Ca₂Pd₃Cu (R3̄m, #166), same cell size and shape as Ca₂Pd₃Ag by r2SCAN+SOC => density of states N(E) averaged over approximately EF ± 0.2 eV 0.398 states/eV per atom
Ni₃Co (Pm3̄m, #221), same cell size and shape as Ni₃Sn by HSE06 hybrid DFT (remark: doubtful: the run may have ended in a false, metastable or unconverged electronic or spin state) => density of states N(E) averaged over approximately EF ± 0.2 eV 0.808 states/eV per atom, spin polarization near the Fermi level -71.55 %, largest on-site spin moment 2.250 Bohr magnetons [experimental value: unstrained Ni3Co (alloy, Fm-3m): ordered moment = 1.9 μB (for Co, neutron diffuse scattering)]
L12 Pt₃In, (111) biaxial strain, ε = +0.8% by r2SCAN-L => density of states N(E) averaged over approximately EF ± 0.2 eV 0.792 states/eV per atom, average band velocity magnitude at EF 3.877 10⁵ m/s, E(ε) − E(0) 1.734 meV/atom, ⟨σ∥⟩ (tension positive) 2.179 GPa
Pd₄Al₃ (Immm, #71) by optB88-vdW => density of states N(E) averaged over approximately EF ± 0.2 eV 0.393 states/eV per atom
Ni₂SnSb (P6̄m2, #187) by r2SCAN meta-GGA => density of states N(E) averaged over approximately EF ± 0.2 eV 0.474 states/eV per atom, average band velocity magnitude at EF 6.796 10⁵ m/s, isotropically averaged Drude plasma energy 6.365 eV, Drude ħω_p (ab-plane component) 6.991 eV, ωp ∥ c 4.877 eV, ρ0λ averaged over transport directions 9.614 10⁻¹⁶ Ω m²
Sr2CuZn (Amm2) by vdW-DF2 => density of states N(E) averaged over approximately EF ± 0.2 eV 0.625 states/eV per atom, average band velocity magnitude at EF 4.347 10⁵ m/s
LiMgPdSn (F-43m) by OFR2 => density of states N(E) averaged over approximately EF ± 0.2 eV 0.269 states/eV per atom, average band velocity magnitude at EF 9.727 10⁵ m/s
Ti₅In (P6̄2m, #189), (0001) biaxial strain, ε = -0.5% by DFT (PBEsol) => density of states N(E) averaged over approximately EF ± 0.2 eV 0.926 states/eV per atom, E(ε) − E(0) 0.611 meV/atom, ⟨σ∥⟩ (tension positive) -1.148 GPa